Calculated properties

Cu3NiBr8 (space group C2/m) by r2SCAN+U+rVV10 → mean Bader charge (Cu) 0.82 e, mean Bader charge (Ni) 1.01 e, mean Bader charge (Br) -0.43 e
ZnGa2Se4 (space group P-42m) by r²SCAN → computed least direct gap 1.68 eV; vs experiment: ZnGa2Se4 (defective stannite, I-42m): band gap 2.44 eV (single crystal, 0 K, temperature-dependent optical absorption)
KCeSiS4 (space group P2_1/m) by r2SCAN+rVV10 → hole mass (along b) 5.7 m_e
ScHfPd2 (space group P4/mmm) by r²SCAN → interband ε2 (0.5 eV) 48, interband ε2 (0.75 eV) 22, interband ε2 (1 eV) 14, interband ε2 (1.25 eV) 13, interband ε2 (1.5 eV) 9.0, interband ε2 (2 eV) 6.1
CaBi2RuO6 (space group C2) by r²SCAN → distance to the next valence band of its spin 0.39 eV
K4(Se2)(SeH)2 (space group C2/m) by r2SCAN+rVV10 shifted to the HSE06 gap → computed onset above band gap 0.28 eV, onset of direct absorption at 10 per μm 4.14 eV, direct absorption at 589 nm 0.00 per μm, efficiency of an ideal solar cell 0.5 μm thick by direct absorption 5.4 %
SrCrIrO6 (space group P312) by r²SCAN → mean Bader charge (Sr) 1.71 e, mean Bader charge (Cr) 2.08 e, mean Bader charge (Ir) 2.22 e, mean Bader charge (O) -1.00 e
C14H18Br2N2O2 (space group P21/c) by r2SCAN+rVV10 → energy of formation -0.21 eV/atom
CsAu2UI8 (space group C2/m) by r2SCAN+rVV10 → sizes of spin moments (with spin-orbit coupling, U) 1.37 μB
RuIrO4 (space group Cmmm) by r²SCAN → shear modulus 107 GPa, Young's modulus 284 GPa, Poisson ratio 0.33, density 9.39 g/cm³, hydrostatic bulk modulus 278 GPa, universal anisotropy index 3.4
Ca2SiO3Cl2 (space group I4/m) by r²SCAN → hole mass (in the ab plane) 6.4 m_e, hole mass (along c) 6.7 m_e
RbCuCrTe2S (space group P2_1/m) by r2SCAN+rVV10 → quadrupole coupling size (Cu) 19.9 MHz, highest NQR line (Cu) 10.0 MHz, field gradient Vzz (Cr) 0.79 ×10²¹ V/m², field gradient's asymmetry (Cr) 0.03, quadrupole coupling size (Cr) 2.87 MHz, highest NQR line (Cr) 1.43 MHz
NiTcF6 (space group R-3) by r2SCAN+U → mean electron mass 15.00 m_e
CrFe2Ir3 (space group Cmmm) by r²SCAN → sizes of spin moments (with spin-orbit coupling, Cr) 2.63 μB, sizes of spin moments (with spin-orbit coupling, Fe) 3.12 μB
Ag2GaAl2 (space group P-3m1) by r²SCAN → resistivity times mean free path along worst axis 13.8 ×10⁻¹⁶ Ω m²
ZrAu2Al2 (space group P4/nmm) by r²SCAN → shear modulus 38.5 GPa, Young's modulus 106 GPa, Poisson ratio 0.37, density 9.87 g/cm³, hydrostatic bulk modulus 136 GPa, universal anisotropy index 0.77
Ba3SrNi2 (space group C2/m) by r2SCAN+rVV10 → electrons outside the atoms per formula unit 0.09
LaMg4Ni2 (space group Cmmm) by r²SCAN → computed band gap 0.00 eV
Ga2O3 (space group P6_3/mmc) by r2SCAN+SOC → r2SCAN gap with the coupling 2.85 eV; vs experiment: Ga2O3 (β, C2/m): band gap 4.8 eV (298 K)
V4InC2S (space group P-6m2) by r²SCAN → mean Bader basin volume (V) 9.1 Å³, mean Bader basin volume (In) 22.3 Å³, mean Bader basin volume (C) 11.3 Å³, mean Bader basin volume (S) 16.4 Å³
YRh5InAs2 (space group P4/mmm) by r²SCAN → field gradient Vzz (As) 11.9 ×10²¹ V/m², field gradient's asymmetry (As) 0.00, quadrupole coupling size (As) 89.5 MHz, highest NQR line (As) 44.8 MHz
Zr4NbNi4P4 (space group I4/m) by r²SCAN → field gradient Vzz (P) 1.81 ×10²¹ V/m², field gradient's asymmetry (P) 0.60
Cs3Au3Bi2 (space group R-3m) by r2SCAN+rVV10 → field gradient Vzz (Bi) 6.70 ×10²¹ V/m², field gradient's asymmetry (Bi) 0.00, quadrupole coupling size (Bi) 68.4 MHz, highest NQR line (Bi) 11.4 MHz
AgIn(SeO4)2 (space group R-3) by r²SCAN → energy of formation -0.86 eV/atom